Simulation summary

| formula | symmetry | case | method | remark | result | experiment |
|---|---|---|---|---|---|---|
| tetragonal CeCu₂Ge₂ | I4/mmm | - | GGA-PBEsol | - | cell volume per atom 16.8 Å3/atom | - |
| Rh | - | - | GGA-PBEsol | - | cell volume per atom 13.6 Å3/atom | volume 13.75 Å³/atom (diffraction) |
| orthorhombic NbWCN | Pmm2 | shear strain of +2.25% between the [010] and [001] directions | PET-OMat-S (machine-learned potential) | - | strain energy Es 3.614 meV atom⁻¹; shear stress σs 4.623 GPa | - |
| cubic PdS₂ | Pa-3 | keeping the PdSe₂ lattice | optB88-vdW | - | average DOS within approximately ±0.4 eV of the Fermi level 0.641 states/eV per atom | - |
| wurtzite SiGe | P6₃mc | - | AM05 | doubtful: it includes the strain energy of another functional's geometry | total-energy difference E − E_Cm 15.58 meV atom⁻¹ | - |
| tetragonal CdCr₃Ni₈O₁₆ | P-4m2 | - | PBE+U | - | net magnetic moment μ 0.71 Bohr magnetons per atom | - |
| tetragonal MgTiO₃ | I4/mcm | - | AM05 | doubtful | hole effective mass mh* harmonically averaged over directions 0.630 m0 | - |
| tetragonal RuCuGa | I4mm | - | PET-OMAD-S (machine-learned potential) | - | bulk modulus B0 183 GPa | - |